{"compound": "C₁₄H₁₄N₂Na₂O₅", "space_group": "Pc", "method": "HSE", "calculated smallest direct band-gap energy Eg,dir [eV]": 3.68, "bandgap calculated with spin–orbit coupling (SOC) [eV]": 3.68}
{"compound": "RhMoO₄", "space_group": "I4₁md", "method": "HSE", "calculated smallest direct band-gap energy Eg,dir [eV]": 1.60}
{"compound": "BiInSe₃", "space_group": "R3m", "expt.": "BiInSe3 (alloy, R-3m): band gap = 0.85 eV (film, optical)", "method": "GW (G₀W₀@r²SCAN)", "calculated smallest direct band-gap energy Eg,dir [eV]": 1.32, "VBM quasiparticle weight Z": 0.76, "Z factor at the conduction band edge": 0.79, "bandgap calculated with spin–orbit coupling (SOC) [eV]": 0.74, "calculated smallest direct gap including spin–orbit coupling (SOC) [eV]": 0.81}
{"compound": "Cs₄MnF₆", "space_group": "R3̄c", "method": "HSE", "calculated smallest direct band-gap energy Eg,dir [eV]": 4.54}